Computed values

| formula | symmetry | system | functional | remark | atomic volume [Å^3/atom] | observed |
|---|---|---|---|---|---|---|
| FeB-type titanium monoboride | - | (001) plane strained biaxially by +1% | GGA-PBEsol | - | 10.6 | unstrained TiB (Pnma): volume 10.67 Å³/atom (diffraction) |
| LiNiP2O7 | No. 5 | (100) plane strained biaxially by -0.8% | SevenNet-0 (machine-learned potential) | - | 10.9 | - |
| HfSnO4 | No. 166 | - | PET-MAD-S 1.6 (machine-learned potential) | - | 10.8 | - |
| ordered Na0.5Li0.5H | No. 123 | (001) plane strained biaxially by +2% | PBE+D3(BJ) | - | 10.9 | - |
| ordered InSe0.5S0.5 | No. 160 | -0.75% strain applied along the [0001] axis | DFT-LDA | - | 26.0 | - |
| orthorhombic dinickel silicide | - | (001) plane strained biaxially by +3% | GGA-PBEsol | - | 11.0 | unstrained Ni2Si (Pnma): volume 10.92 Å³/atom (diffraction) |
| TaMoSSe3 | P3m1 | +1% biaxial strain in the (0001) plane | PBE+D3(BJ) | - | 20.2 | - |
| InGa6AlN8 | No. 6 | (010) plane strained biaxially by -0.5% | PET-OMat-S (machine-learned potential) | - | 12.0 | - |
| TiBiMn2O6 | No. 146 | - | PET-OMat-S (machine-learned potential) | - | 12.3 | - |
| delta′-NbN | P63/mmc | - | PET-OMAD-S (machine-learned potential) | - | 10.4 | volume 10.55 Å³/atom (diffraction) |
| aluminium nitride | No. 225 | - | DFT-LDA | - | 8.1 | AlN (P63mc): volume 10.43 Å³/atom (diffraction) |
| TiFe6Si6 | No. 191 | - | GGA-PBE | - | 12.1 | - |
| R-niobia | - | - | MACE-MPA-0 (machine-learned potential) | - | 14.7 | volume 14.64 Å³/atom (diffraction) |
| Ba2SrZr3O9 | Pmm2 | - | rigid-ion Morse (force field) | doubtful | 14.6 | - |
| ordered Ge1.5Si1.5N4 | No. 174 | +2% strain applied along the [0001] axis | GGA-PBEsol | - | 11.5 | - |
| Cu6TaVSe8 | No. 115 | - | GGA-PBEsol | - | 21.5 | - |
| indium(III) antimonide-I | - | -1% strain applied along the [001] axis | optB88-vdW | - | 36.7 | unstrained InSb (F-43m): volume 33.85 Å³/atom (diffraction) |
| rhombohedral rubidium germanium triiodide | - | (10-10) plane strained biaxially by -3% | vdW-DF-cx | - | 39.9 | unstrained RbGeI3 (Pm-3m): volume 43.07 Å³/atom (diffraction) |
| epsilon-triiron nitride | - | (11-20) plane strained biaxially by -2% | GGA-PBEsol | - | 9.5 | unstrained Fe3N (P6322): volume 10.58 Å³/atom (diffraction) |
| Al4N3P | No. 156 | - | r2SCAN meta-GGA | - | 12.5 | - |
| cubic BaTiO3 | Pm-3m | +1% uniaxial strain along [111] | rigid-ion Morse (force field) | - | 12.9 | unstrained BaTiO3 (Pm-3m): volume 12.86 Å³/atom (diffraction) |
| HfZrSi2O8 | No. 21 | +0.5% strain applied along the [100] axis | GGA-PBE | - | 11.6 | - |
| tungstic oxide | No. 129 | - | rev-vdW-DF2 | - | 13.9 | volume 13.83 Å³/atom (diffraction) |
| CoNi3 | No. 194 | - | GGA-PBEsol | - | 10.4 | - |
| Cd2HgSTe2 | No. 44 | -1.6% strain applied along the [001] axis | DFT-LDA | - | 30.3 | - |
| full-Heusler NbFe2Al | No. 225 | (001) plane strained biaxially by -1.5% | GGA-PBEsol | - | 12.3 | - |
| TaZrC | P3m1 | - | GGA-PBEsol | - | 14.9 | - |
| La2Ni2GaAs | No. 44 | (001) plane strained biaxially by +1.5% | SevenNet-0 (machine-learned potential) | - | 21.5 | - |
| WMo | R3 | +1% uniaxial strain along [1-100] | PET-OMat-S (machine-learned potential) | - | 16.3 | - |
| W3Ni2Al4 | No. 21 | - | MACE-MPA-0 (machine-learned potential) | - | 14.1 | - |
| rutile magnesium difluoride | - | - | MACE-MPA-0 (machine-learned potential) | - | 11.4 | volume 10.88 Å³/atom (diffraction) |
| AuAg | No. 166 | - | GGA-PBE | - | 18.0 | - |